{"compound": "Zn3In2", "space_group": "R-3m, no. 166", "method": "PET-OMAD-S (machine-learned potential)", "volume [Å³/atom]": 20.0}
{"compound": "body-centered cubic Au", "method": "LDA", "volume [Å³/atom]": 16.9, "expt.": "Au (Fm-3m): volume 16.96 Å³/atom (diffraction)"}
{"compound": "wurtzite ZnO", "space_group": "P63mc", "method": "PBE", "hole mass (harmonic mean over directions) [m_e]": 0.457, "expt.": "hole mass 0.59 m_e (wurtzite)"}
{"compound": "cubic SrCl2", "system": "+3% equibiaxial strain in (001)", "method": "PET-OMat-S (machine-learned potential)", "remark": "without LO-TO splitting", "highest zone-center phonon frequency [cm-1]": 175}
{"compound": "TiWC", "space_group": "R3m", "method": "MACE-MPA-0 (machine-learned potential)", "remark": "without LO-TO splitting", "highest zone-center phonon frequency [cm-1]": 599}
{"compound": "MoAs", "space_group": "I4_1md, no. 109", "method": "PBEsol", "volume [Å³/atom]": 15.9}
{"compound": "Ca2PI", "space_group": "R-3m, no. 166", "method": "PBEsol+D3(BJ)", "hole mass (harmonic mean over directions) [m_e]": 0.644}
{"compound": "rhombohedral GeTe", "system": "external pressure of 4.5 GPa", "method": "PET-OMAD-S (machine-learned potential)", "remark": "doubtful; without LO-TO splitting", "highest zone-center phonon frequency [cm-1]": 28, "expt.": "GeTe (rhombohedral ferroelectric, R3m) at ambient pressure: highest zone-centre phonon 127 cm⁻¹ (Raman scattering)"}
{"compound": "D022 TiAl3", "space_group": "I4/mmm, no. 139", "system": "external pressure of 3 GPa", "method": "rVV10", "density of states within about 0.2 eV of the Fermi level [states/eV per atom]": 0.428, "mean Fermi velocity [10⁵ m/s]": 4.662}
{"compound": "zinc-blende AlAs", "space_group": "F-43m", "method": "AM05", "computed band gap [eV]": 1.42, "expt.": "band gap 2.16 eV (298 K)"}
{"compound": "BaPd2P2", "space_group": "I4/mmm", "method": "PET-OMAD-S (machine-learned potential)", "remark": "without LO-TO splitting", "highest zone-center phonon frequency [cm-1]": 288}
{"compound": "TiRhAl2", "space_group": "P4/mmm", "method": "MACE-MPA-0 (machine-learned potential)", "bulk modulus [GPa]": 156}
{"compound": "BaGe", "space_group": "Cmcm, no. 63", "system": "keeping the BaSi lattice", "method": "PBEsol", "remark": "doubtful", "electron-phonon coupling constant λ": 0.249, "electrons' mean free path at 300 K [nm]": 6.983}
{"compound": "InP", "system": "ε_[111] = -1%, uniaxial", "method": "LAK", "volume [Å³/atom]": 26.5, "expt.": "unstrained InP (F-43m): volume 25.41 Å³/atom (diffraction)"}
{"compound": "Rb4I3Cl", "space_group": "Pm-3m", "method": "PBEsol", "density [g/cm³]": 3.430, "mean distance to the nearest neighbour [Å]": 3.580, "lattice constant a [Å]": 7.160, "mean distance from Cl to its 6 nearest neighbours [Å]": 3.580, "mean distance from I to its 6 nearest neighbours [Å]": 3.580}
{"compound": "ZrNCl", "space_group": "R-3m, no. 166", "system": "external pressure of 6 GPa", "method": "PBE+D3(BJ)", "remark": "without LO-TO splitting", "highest zone-center phonon frequency [cm-1]": 627, "expt.": "ZrNCl (R-3m) at ambient pressure: highest zone-centre phonon 601 cm⁻¹ (Raman scattering)"}
{"compound": "AlB3N4", "space_group": "P-4m2, no. 115", "system": "-2.25% equibiaxial strain in (100)", "method": "MACE-MPA-0 (machine-learned potential)", "volume [Å³/atom]": 6.8}
{"compound": "GaBP2", "space_group": "P3m1, no. 156", "method": "PBEsol", "lowest optical phonon at the zone centre (negative if imaginary) [cm⁻¹]": 114.5}
{"compound": "SiS2", "space_group": "P4_12_12, no. 92", "method": "PBEsol", "density [g/cm³]": 2.381, "mean distance to the nearest neighbour [Å]": 2.122, "lattice constant a [Å]": 5.702, "lattice constant c [Å]": 7.914, "mean distance from the S site to its 2 nearest neighbours [Å]": 2.142, "expt.": "SiS2 (orthorhombic, Ibam): density 2.04 g/cm³"}
{"compound": "Fe3Ag", "space_group": "Pm-3m, no. 221", "method": "r2SCAN", "remark": "doubtful: it includes the strain energy of another functional's geometry", "energy of mixing from Ag and Fe in the Fm-3m structure [meV/atom]": -227.3}
{"compound": "rocksalt ScS", "system": "ε_[110] = +0.75%, uniaxial", "method": "PBE", "volume [Å³/atom]": 17.8, "expt.": "unstrained ScS (Fm-3m): volume 17.23 Å³/atom (diffraction)"}
{"compound": "Nb4Si2CN", "space_group": "P-3m1, no. 164", "method": "PET-MAD-S 1.6 (machine-learned potential)", "formation energy [eV/atom]": -0.70}
{"compound": "Mo3Cu", "space_group": "Pm-3m, no. 221", "method": "PBEsol", "volume [Å³/atom]": 14.3}
{"compound": "YScInN3", "space_group": "P3m1, no. 156", "method": "LDA", "mean electron effective mass [m_e]": 0.46}